Simulation summary

| crystal | symmetry | case | expt. | functional | result |
|---|---|---|---|---|---|
| triclinic Lu3V7WSiO24 | P1 | - | - | hybrid DFT (HSE06) | computed band gap 2.58 eV |
| tetragonal YbNiRhAs2 | P4/nmm | - | - | DFT (r2SCAN) | volume 16.5 Å³/atom |
| tetragonal TiGeO4 | I-4m2 | - | - | r2SCAN+rVV10 | bulk modulus 208 GPa |
| monoclinic RbMo2O4 | C2/c | - | - | DFT (r2SCAN) | volume 14.2 Å³/atom |
| PbAs2O6 | P-31m | - | - | DFT (r2SCAN) | bulk modulus 130 GPa |
| monoclinic Li5Ta6Se12 | Cm | - | - | DFT (r2SCAN) | bulk modulus 55 GPa |
| alpha-TiO | - | compare: structure | volume 10.80 Å³/atom (diffraction), formation enthalpy -519.61 kJ/mol (s-A (low-temperature), 298 K) | DFT-PBEsol | volume in PBEsol 10.44 Å³ per atom; formation energy in PBEsol -2.646 eV per atom; largest moment on an atom in PBEsol 0.00 μB |
| orthorhombic SrNb8O14 | Pbam | - | - | DD-r2SCANH with spin-orbit coupling | computed band gap 0.87 eV |
| cubic NaTi4S8 | F-43m | (210) facet | - | DFT (r2SCAN) | surface energy 0.35 J/m2 |
| monoclinic K2PbSnBr2Cl4 | P21/c | (010) facet | - | r2SCAN+rVV10 | surface energy 0.22 J/m2 |
| orthorhombic NbGaSi | Fdd2 | - | - | hybrid DFT (HSE06) | volume 15.4 Å³/atom |
| TiIrBe2 | Fm-3m | - | - | DFT (r2SCAN) | net moment 0.00 μB/atom |
| cubic Zr2CoRu | Fm-3m | (211) facet | - | DFT (r2SCAN) | work function 3.50 eV |
| tetragonal Ba2Os2Cu4As3P2 | I4/mmm | - | - | DFT (r2SCAN) | energy above competing phases 44 meV/atom; states at Fermi level 0.47 per eV per atom |
| monoclinic Tl6Cd2Br3Cl7 | Pm | (100) facet | - | r2SCAN+rVV10 | surface energy 0.27 J/m2 |
| monoclinic Li47MoO23N | Pm | - | - | DFT (r2SCAN) | density 2.35 g/cm³; energy above competing phases 173 meV/atom; cohesive energy 3.84 eV/atom |